Crystal	Space group	Case	experiment	Theory	Remark	Result
tetragonal Al1 Bi2 In4 P3	No. 119	-	-	MACE-MPA-0 (machine-learned potential)	-	volume 30.0 Å³/atom
monoclinic GeAs	No. 12	-	band gap 0.8 eV (monoclinic layered, single crystal, 77 K, scanning tunnelling spectroscopy)	r2SCAN+rVV10	-	calculated E_g (direct) 0.583 eV
Sc3SbIn2F14	Imm2	at 10 GPa	-	r2SCAN meta-GGA	-	m_e* 3.02 m_e
cubic Cr6 Si1 W1	No. 200	-	-	HSEsol	-	lowest optical phonon frequency at Γ (imaginary shown as negative) 154.3 cm-1
triclinic C5H7N11O6	No. 2	at a pressure of 1 GPa	-	DD-r2SCANH	-	calculated E_g (direct) 4.382 eV
tetragonal In3 Pt1	No. 139	-	-	OFR2	-	density of states N(E) averaged over approximately E_F ± 0.2 eV 0.425 states/eV per atom; mean Fermi speed 9.283 10⁵ m/s
tetragonal Co1 Si2 Ta1 Ti1	No. 119	-	-	SevenNet-0 (machine-learned potential)	without LO-TO splitting	maximum zone-center phonon frequency (no LO-TO splitting) 588 cm-1
MnTe2	R-3m	-2.4% biaxial strain in the (0001) plane	-	HSE06 hybrid DFT	-	calculated band gap 0.00 eV